Computed values

## BaPdAg2 (space group R-3m)
DFT (LDA) results
volume: 24.2 Å^3/atom

## RaSnF6 (space group R-3), at 3 GPa
TASK results
computed bandgap: 7.97 eV

## delafossite AgAlO2 (space group R-3m), at 1.5 GPa
PET-OMat-S (machine-learned potential) results
κl,avg (300 K): 37.69 W/mK
κ_lat ⊥ c at 300 K: 39.82 W/mK
lattice thermal conductivity in the c direction at 300 K: 33.44 W/mK
isotopically pure lattice thermal conductivity κ_pure at 300 K, averaged over x, y and z: 38.20 W/mK

## YPdAu4 (space group R3m)
r2SCAN-L results
ΔHf: -0.52 eV per atom

## K2S (space group P42/mnm)
DFT (r2SCAN) results
volume: 40.9 Å^3/atom
measured: K2S (Fm-3m): volume 33.65 Å³/atom (diffraction)

## Mg2PN3 (space group Cmc21), -1% uniaxial strain along [001]
DFT-PBEsol results
frequency of the lowest Γ-point optical mode (negative values denote imaginary frequencies): 233.6 cm^-1
average electronic part of the relative permittivity: 4.295
long-wavelength index of refraction (isotropic average): 2.072

## MgPt2Si (space group I4/mmm), on the lattice of MgPt2Ga
LDA (VWN) results
D(E) averaged from about 0.2 eV below to about 0.2 eV above EF: 0.712 states/eV per atom
average Fermi velocity: 4.078 10⁵ m/s

## AlPSe3 (space group C2/m)
MACE-MPA-0+D3(BJ) (machine-learned potential) results
bulk modulus K: 19 GPa